Calculated properties

At the DFT-PBEsol level, Ga2PAs [Cm] (under uniaxial strain of -0.8% in the [001] direction) shows a maximum first-shell Ga–neighbour separation r_max of 2.447 Å and a strain averaged over the two transverse directions of 0.219 %. According to PET-OMAD-S+D3(BJ) (machine-learned potential), rhombohedral Sb2Se3 has a frequency of the lowest Γ-point optical mode (negative values denote imaginary frequencies) of 55.43 cm⁻¹. At the GW (G0W0@LDA) level, cubic perovskite PbSnO3 [Pm-3m] shows a calculated direct band gap of 4.150 eV. Experimentally, PbSnO3 (Fd-3m) has a band gap of 2.8 eV (powder, UV-vis diffuse reflectance). At the DFT-PBEsol level, soda niter (NaNO3) (biaxially strained by +2.4% in the (0001) plane) shows a static dielectric constant κ of 5.6. In experiments on unstrained NaNO3 (R-3c), the static permittivity is 6.85 (at 166 kHz). At the DFT (LDA) level, Ge2Sn [P3m1] (biaxially strained by -0.75% in the (0001) plane) shows a DOS within ~0.4 eV of EF of 0.156 states/eV per atom. According to PBEsol+U, hedenbergite (CaFeSi2O6) (under uniaxial strain of -2.25% in the [001] direction) has a magnetization M of 0.40 μ_B/atom. According to DFT-PBEsol, a sheet of InScS3 has an ionization energy of 6.54 eV. At the DFT-PBE level, ScGaAl2N4 [P3m1] shows an effective mass of electrons of 1.00 m_e.